Simulation summary

[DFT-r2SCAN] Pd4Sc5Zn(110) surface [P4/mmm, No. 123], slab thickness = 9.2 Å: surface energy γ = 1.3 J m-2
[DFT-PBEsol] AlAsIn5N5 [P3m1, No. 156], Si_Al, 1 in every 4 substituted: theoretical HOMO-LUMO gap = 0.000 eV
[DFT-HSE06] Li2RaS4Si(100) surface [I-42m, No. 121], slab thickness = 16.5 Å: theoretical bandgap = 3.7 eV
[BEEF-vdW] AuCu2La [Cmcm, No. 63]: density of states within about 0.4 eV of the Fermi energy = 0.524 states/eV per atom, formation energy referenced to the P63/mmc phases of LaAu3 and LaCu3 = -13.78 meV/atom
[DFT-HSE06] Co4IrZr [F-43m, No. 216], neutral Co_Ir, 24-site supercell: density of states within about 0.4 eV of the Fermi energy = 0.472 states/eV per atom, spin polarization ratio near the Fermi energy = -12.86 %, total spin moment per cell = 31.8 Bohr magnetons, largest on-site spin moment = 2.077 Bohr magnetons
[DFT-HSE06] Al2AsGaSb2 [P3m1, No. 156]: theoretical largest eigenvalue gap in the neighborhood of the Fermi level = 0.463 eV, theoretical HOMO-LUMO gap = 0.463 eV
[DFT-r2SCAN] Cd9Ce2Y [Immm, No. 71] (remark: doubtful: it includes the strain energy of another functional's geometry): formation energy referenced to the Fm-3m phases of CeCd3 and YCd3 = 1.687 meV/atom
[DFT-PBEsol] CuRb2S4Ta [Fddd, No. 70], neutral V_Rb, 32-atom host supercell, chemical potentials taken from the elemental phases: defect formation enthalpy ΔHf = 3.4 eV
[DFT-r2SCAN] TaIrSi [Pnma], Hf substituting for Ta, 12.5% Hf: lattice parameter a = 6.408 Å, cell length b = 3.799 Å, c = 7.287 Å, mean distance between the dopant and its 15 nearest neighbours = 2.971 Å, volume change per atom = 0.786 %
[SOGGA] CoRh [P-3m1, No. 164]: density of states within about 0.2 eV of the Fermi energy = 1.317 states/eV per atom, spin polarization ratio near the Fermi energy = -19.87 %, largest on-site spin moment = 1.710 Bohr magnetons
[DFT-r2SCAN] CdS2Se3Zn4 [Imm2, No. 44], F_S (next to 4 Zn), 1 in every 6 substituted: lattice parameter a = 3.987 Å, cell length b = 4.011 Å, c = 27.94 Å, mean distance between the dopant and its 4 nearest neighbours = 2.425 Å, volume change per atom = -0.928 %
[MACE-MPA-0 (machine-learned potential)] AlCu2Te4Zn [I-42m, No. 121], neutral V_Al, 32-atom host supercell, chemical potentials taken from the elemental phases: defect formation enthalpy ΔHf = 2.8 eV
[DFT-r2SCAN] Hf2CrIn [P4/mmm], (110) surface, 6.9 Å film: theoretical bandgap = 0.0 eV
[DFT-HSE06] NiNbP2 [P63/mmc], (11-20) surface, 8.4 Å film: work function = 4.5 eV
[DFT-r2SCAN] Hf2Nb2CN3 [P2/m], (110) surface, 5.3 Å film: work function = 3.8 eV
[DFT (LDA)] RuV3(001) surface [Cmcm, No. 63], slab thickness = 10.4 Å: density of states within about 0.2 eV of the Fermi energy = 0.998 states/eV per atom
[DFT-HSE06] Ca2InZn3(010) surface [Cm, No. 8], slab thickness = 4.5 Å: density of states within about 0.2 eV of the Fermi energy = 0.542 states/eV per atom
[GAM] Ag3VS3Se [R3m], Cd substituting for Ag, 1 in 12: total spin moment per cell = 1.001 Bohr magnetons, largest on-site spin moment = 0.905 Bohr magnetons
[mBJ] HgTe [F-43m, No. 216], Sb_Hg, with 25% antimony (remark: doubtful): extinction coefficient at 589 nm = 1.942, n(193 nm) = 1.499
[DFT-HSE06] BC4CuN4 [P-43m, No. 215], Cl_C, 1 in every 16 substituted: ΔE_sub = 3.1 eV
[DFT-r2SCAN] ε-InSe, Au_In (site 2 of 2), 1 in every 16 substituted (remark: doubtful: it includes the strain energy of another functional's geometry): ΔE_sub = 2.1 eV
[WC] Cd2MgSe2Te(11-20) surface [P3m1, No. 156], slab thickness = 6.6 Å (remark: doubtful: it includes the strain energy of another functional's geometry): surface energy γ = 0.4 J m-2
[DFT-PBEsol] Br2Cl4Rb2Zr(010) surface [C2/m, No. 12], slab thickness = 10.9 Å: ionisation energy = 6.9 eV
[DFT-PBEsol] GdNbO4 [P2/c], (001) surface, 10.6 Å film: theoretical bandgap = 2.8 eV [expt.: bulk GdNbO4 (monoclinic fergusonite, C2/c): band gap 4.93 eV (powder, UV-vis diffuse reflectance)]